When the N_S defect (6-fold site) in Y3MgSr3S8 (R-3m) (substitution level 1/16) is calculated with r2SCAN meta-GGA, the mean density of states in a window of roughly ±0.4 eV centred on EF is 0.142 states/eV per atom.
We ran HSE06 hybrid DFT on the Cu_Pd defect (next to 6 Ca and 3 Sn) in SnPdCa (P31m) (substitution level 1/9) and found that its mean density of states in a window of roughly ±0.4 eV centred on EF is 0.390 states/eV per atom.
When the Ga3PdIr2(101) surface (P4/mmm) (11.2-Å-thick slab) is calculated with DFT (PBEsol), the theoretical E_gap is 0.00 eV.
When InSbS4 (P2/m) is calculated with r2SCAN+rVV10, the electron effective mass is 0.53 m0.
When the Li_Mg defect (next to 12 Mg) in AuMg7 (Fm-3m) (substitution level 1/56) is calculated with r2SCAN meta-GGA (remark: doubtful), the mean density of states in a window of roughly ±0.4 eV centred on EF is 0.448 states/eV per atom.
When gamma′-Ni3Al (Pm-3m) is calculated with DFT-LDA, the mean density of states in a window of roughly ±0.4 eV centred on EF is 1.048 states/eV per atom, the spin polarization near the Fermi level is -17.36 % and the maximum spin magnetic moment on a single atom is 0.189 μB. In experiments on it, the ordered moment is 0.075 μB (cubic Cu3Au type (L1_2), for Ni, magnetisation).
When Nb5Ta6 (C2/m) is calculated with rev-vdW-DF2, the mean density of states in a window of roughly ±0.4 eV centred on EF is 1.354 states/eV per atom.
When InTi4GeC2 (P-6m2) is calculated with SevenNet-0 (machine-learned potential), the K0 is 135 GPa.
When the Ni5Ti3(110) surface (P4/mmm) (10.8-Å-thick slab) is calculated with r2SCAN+rVV10, the mean density of states in a window of roughly ±0.2 eV centred on EF is 0.686 states/eV per atom.
When the Cu3Ni2Ru2(11-20) surface (R3m) (6.4-Å-thick slab) is calculated with r2SCAN meta-GGA, the net magnetization is 0.40 μB per atom.
We ran r2SCAN+D3(BJ)-ATM on the Si_Mo defect in 3R-moly disulfide (substitution level 1/12) and found that its theoretical widest band gap in the vicinity of the Fermi level is 0.726 eV and its theoretical ε(lowest unoccupied) − ε(highest occupied) is 0.000 eV.
We ran MVS on a sheet of GeO (Imm2) (4 layers) and found that its ionization potential (IP) is 6.16 eV.
When the Y2Mg(001) surface (Cmcm) (10.8-Å-thick slab) is calculated with r2SCAN meta-GGA, the theoretical E_gap is 0.00 eV.
When the (111) surface of L12 AgCu3 (Pm-3m) (8.6 Å film) is calculated with MS-B86bl, the work function φ is 4.60 eV.
We ran r2SCAN meta-GGA on the (010) surface of In2AlBSb4 (Cm) (4.3 Å film) and found that its conduction band minimum below the vacuum level is 3.89 eV.
We ran WC on a (010) film of YPtAg (about 14 Å thick (on the ordered crystal's own axes)) and found that its mean density of states in a window of roughly ±0.2 eV centred on EF is 0.475 states/eV per atom.
We ran PET-OMat-S+D3(BJ) (machine-learned potential) on GaAlS2I2 (Pc) and found that its heat of formation is -0.91 eV/atom.
When ZnMn (P4/mmm) is calculated with DFT (PBEsol), the net magnetization is 1.40 μB per atom.
We ran BEEF-vdW on the (110) surface of CuZnBi (F-43m) (4.4 Å film) (remark: doubtful) and found that its mean density of states in a window of roughly ±0.2 eV centred on EF is 0.260 states/eV per atom.
We ran mBJ on Hg3Cd3Mg4S2Se8 (Pm) and found that its electron effective mass is 0.18 m0.
We ran HSE06 hybrid DFT on a (100)-cut slab of NiCuO2 (~7 Å thick, indexed on the ordered crystal's axes) (remark: doubtful) and found that its maximum spin magnetic moment on a single atom is 1.636 μB.
When the TiCs2Br5I(100) surface (I4mm) (7.7-Å-thick slab) is calculated with r2SCAN meta-GGA, the conduction band minimum below the vacuum level is 4.72 eV.
When the Co_Ni defect in CdNi4Sc (F-43m) (substitution level 1/16) is calculated with PBEsol+DMFT, the maximum long-time d-shell magnetic moment in the paramagnetic phase is 0.780 μB and the largest instantaneous d-electron local moment is 1.556 μB.
We ran r2SCAN meta-GGA on a neutral Te vacancy (site 1 of 8) in MgCd6HgTe8 (P1) (32-atom cell) and found that its average outward movement of the atoms coordinating the defect site is -0.342 Å and its maximum displacement of a host atom from its unrelaxed position is 1.086 Å.
We ran r2SCAN meta-GGA on the neutral Ge_Si defect (site 1 of 3) in Sn7Ge6Si3 (Pm) (32 atoms per supercell) and found that its average outward movement of the atoms coordinating the defect site is 0.047 Å and its maximum displacement of a host atom from its unrelaxed position is 0.053 Å.
When Mo2CaO6 (C2/m) is calculated with PET-OMat-S (machine-learned potential) (remark: doubtful: it relaxed to a cell whose proportions differ from the given one's by over 8%), the V/N is 17.2 Å³/atom.
When the Zn_Al defect (6-fold site) in brownmillerite-type C2A (substitution level 1/8) is calculated with DFT-LDA, the theoretical widest band gap in the vicinity of the Fermi level is 3.748 eV and the theoretical ε(lowest unoccupied) − ε(highest occupied) is 0.000 eV.
We ran HSE06 hybrid DFT on Zr substituting for La in LaPdSn (Pnma) (1 in 8) and found that its substitution energy E_sub is 1.13 eV.
When CoNi4Cu5 (C2/m) is calculated with HISS, the theoretical E_gap is 0.00 eV.
When PbTe2 (Pnnm) is calculated with DFT (PBEsol), the V/N is 37.9 Å³/atom.
When Zn substituting for As in Zr4C2SbAs (P-6m2) (1 in 4) is calculated with r2SCAN meta-GGA, the substitution energy E_sub is 2.42 eV.
When the neutral Va_O defect (site 2 of 2) in VTi2O6 (P42/mnm) (pure-element reservoirs, 36-atom supercell) is calculated with DFT (PBEsol), the ΔEf is 3.78 eV.